[DFT (PBE)] Ni2Pd (P-3m1, #164), (10-10) face, 11.4 Å thick: near-EF spin polarization = -76.14 %
[DFT (PBEsol)] CoFe5 (Cmmm, #65), (010) face, 6.0 Å thick: near-EF spin polarization = -47.56 %, largest local magnetic moment (spin contribution) = 2.626 μ_B
[DFT (PBE)] double perovskite IrCaBa2O6, antimony replacing iridium, sublattice concentration 1/4 (remark: not the ground state): near-EF spin polarization = 30.10 %
[DFT (PBE)] L10 NiFe (P4/mmm), (110) surface, 7.0 Å film (remark: doubtful): near-EF spin polarization = -65.54 %
[DFT (PBE)] Mg3NiO4 (Pm-3m) (remark: not the ground state; doubtful): near-EF spin polarization = -22.79 %
[DFT (PBEsol)] FeCo, (110)-cut slab, thickness t ≈ 10 Å (remark: doubtful): near-EF spin polarization = -46.22 %
[LAK] Fe2CrTiS4 (P2/m, #10) (remark: doubtful: the average over energy may be far from the value at the Fermi level itself, and can even change the other way): near-EF spin polarization = -83.86 %
[DFT (r2SCAN)] RuFe7 (P-6m2, #187), neutral iron vacancy (site 3 of 3), 24-site supercell: near-EF spin polarization = -12.62 %, net magnetic moment of the simulation cell (spin only) = 49.09 μ_B, largest local magnetic moment (spin contribution) = 2.944 μ_B
[DFT (PBE)] InNi6As (P4/mmm, #123), neutral indium on the arsenic site, 32-site supercell (remark: doubtful): near-EF spin polarization = -8.58 %, net magnetic moment of the simulation cell (spin only) = 1.549 μ_B
[DFT (PBE)] Ni6CuAu5 (Pmm2) (remark: doubtful): near-EF spin polarization = -38.63 %
[DFT (PBEsol)] NiO (Fm-3m) (remark: not the ground state; doubtful): near-EF spin polarization = -13.31 %, largest local magnetic moment (spin contribution) = 0.415 μ_B [experiment: ordered moment 2.2 μB (for Ni, 300 K, magnetic X-ray scattering)]
[DFT (PBEsol)] Heusler GaMnCo2, (110) face, 4.0 Å thick (remark: doubtful): near-EF spin polarization = -44.56 %
[DFT (LDA)] Fe4Co3Pd (Im-3m), neutral Co-on-Pd antisite, 32-atom cell: near-EF spin polarization = -65.49 %, net magnetic moment of the simulation cell (spin only) = 67.6 μ_B, largest local magnetic moment (spin contribution) = 2.694 μ_B
[DFT (PBEsol)] B2 CoHf (Pm-3m, #221) (remark: doubtful): near-EF spin polarization = -11.39 %
[DFT (PBEsol)] spinel Ni3O4, manganese replacing nickel (4-fold site), sublattice concentration 1/12 (remark: doubtful: the average over energy may be far from the value at the Fermi level itself, and can even change the other way): near-EF spin polarization = -53.34 %
[DFT (r2SCAN)] calcite-type iron(III) borate (remark: not the ground state): near-EF spin polarization = -20.21 %, largest local magnetic moment (spin contribution) = 4.212 μ_B [experiment: ordered moment 4.7 μB (for Fe, 77 K)]